Computed values

1. SrMg2Zn2 (space group #139): r2SCAN product of resistivity and electron mean free path along the c direction 10.81 10⁻¹⁶ Ω m²
2. NbAsS (space group Immm): HISS (remark: doubtful: it relaxed to a cell whose proportions differ from the given one's by over 8%) computed bandgap 0.00 eV
3. V5RuSi2 (space group #115): PBEsol B0 231 GPa
4. orthorhombic lead dibromide, at 4 GPa: PBEsol volume per atom 26.6 Å^3/atom [lab value: PbBr2 (Pnma) at ambient pressure: volume 30.32 Å³/atom (diffraction)]
5. Hf2GaO (space group #8): HSE06 density of states within about 0.4 eV of the Fermi energy 0.460 states/eV per atom
6. AlBN2 (space group R3m), at 10 GPa: r2SCAN (remark: without LO-TO splitting) ω_max(Γ) 1200 cm^-1
7. SrPd5 (space group #191): HSE06 lowest optical phonon frequency at Γ (imaginary shown as negative) 51.05 cm^-1
8. Sc2SnSe4 (space group #12): optB88-vdW (remark: doubtful: the gap is so narrow that the bands may be inverted) me* 0.38 m_0
9. Co4Mn3Fe (space group Im-3m): SevenNet-l3i5 (machine-learned potential) formation energy 0.04 eV per atom
10. orthorhombic platinum monogermanide, +1.5% equibiaxial strain in (100), other strain components zero: vdW-DF2 density of states within about 0.2 eV of the Fermi energy 0.400 states/eV per atom, E_strain 4.318 meV per atom, mean in-plane stress σ∥ (positive = tensile) 2.287 GPa
11. RbK3Zn2As2H2 (space group #6), -3.6% [001] uniaxial strain: evGW@r²SCAN computed minimum direct band gap 3.475 eV
12. AgNi4Zn5 (space group P4/mmm): HSE06 density of states within about 0.2 eV of the Fermi energy 0.238 states/eV per atom
13. Sc2InGaN4 (space group #160), +1.6% [0001] uniaxial strain: HSE06 computed minimum direct band gap 2.535 eV
14. B3 zinc(II) oxide, -1.2% [001] uniaxial strain: QSGW computed minimum direct band gap 3.817 eV [lab value: unstrained ZnO (zinc blende, F-43m): band gap 3.27 eV]
15. In4AlN5 (space group I-4m2): r²SCAN+D3(BJ)-ATM (remark: doubtful: it includes the strain energy of another functional's geometry) formation energy -0.38 eV per atom
16. YZr3Al8 (space group #160): HSE06 volume per atom 18.2 Å^3/atom
17. LaPd2Ga3 (space group #191): PBEsol intrinsic resistivity at 300 K 18.6 μΩ-cm
18. TaNi2Si2 (space group I4/mmm): r2SCAN formation energy -0.51 eV per atom
19. barium germanate (space group #148), +1% equibiaxial strain in (11-20), other strain components zero: PET-MAD-S 1.6 (machine-learned potential) E_strain 2.139 meV per atom, mean in-plane stress σ∥ (positive = tensile) 2.321 GPa
20. Sr3PBr3 (space group Pm-3m): SG4 B0 34 GPa
21. Mg2Cd3S3Te2 (space group #160), -0.8% [11-20] uniaxial strain: r²SCAN+D4 computed minimum direct band gap 0.595 eV
22. La2FeZnO6 (space group #148), at 10 GPa: CHGNet 0.3.0 (machine-learned potential) volume per atom 11.6 Å^3/atom
23. HfSn4S6Se4 (space group #156), (0001) in-plane biaxial strain of -1.5%: r²SCAN+D3(BJ) lowest optical phonon frequency at Γ (imaginary shown as negative) 12.68 cm^-1
24. tin(IV) selenide (space group #205): r2SCAN computed bandgap 0.00 eV [lab value: SnSe2 (P-3m1): band gap 1.02 eV]